Calculated properties

[r2SCAN meta-GGA] BaPd2In (Pnma), temperature: 980, phases: crystal: crystal volume V at T = 980 K from ab initio MD = 25.69 Å³ per atom
[r2SCAN meta-GGA] Li3BP2O8 (P-1): mean atomic volume = 10.0 Å³ per atom [experiment: volume 9.97 Å³/atom (293 K, diffraction)]
[HSE06 hybrid DFT] Pb2MgWO6 (Fm-3m): theoretical smallest direct gap = 3.83 eV, theoretical Eg^SOC = 3.42 eV
[r2SCAN meta-GGA] (110)-oriented Ca2Pd2Ge surface (Fdd2): E_surf = 1.05 J m⁻²
[r2SCAN meta-GGA] Ba2Mg3H10 (C2/m): density = 3.13 g cm⁻³, decomposition energy (negative if stable) = -2 meV atom⁻¹, E_coh per atom = 2.64 eV per atom
[diffusion Monte Carlo on cohesion (with LDA's fixed nodes)] SrCaAl4O8 (Imm2): DMC cohesive energy = 6.25 eV per atom
[r2SCAN meta-GGA] MnGaAl (Amm2): largest atomic magnetic moment = 2.38 Bohr magnetons, magnetization = 0.00 T, magnitude of the spin polarization at the Fermi level = 0.00 %, energetic preference for ferromagnetism over the lowest-lying alternative ordering = -34 meV per magnetic atom
[r²SCAN+U] AgMnAs2O7 (P21/c): mean atomic volume = 13.0 Å³ per atom
[r2SCAN meta-GGA] Ca2InSbO6 (R3): net spin moment = 0.00 μB/atom
[r²SCAN+U] Sr4V4O11 (Pm): formation energy = -2.87 eV per atom
[r²SCAN+rVV10] (231)-oriented Cs4InI5 surface (I4): E_surf = 0.20 J m⁻²
[r²SCANh] Zn2Sn2SbAs3 (C2): net spin moment = 0.00 μB/atom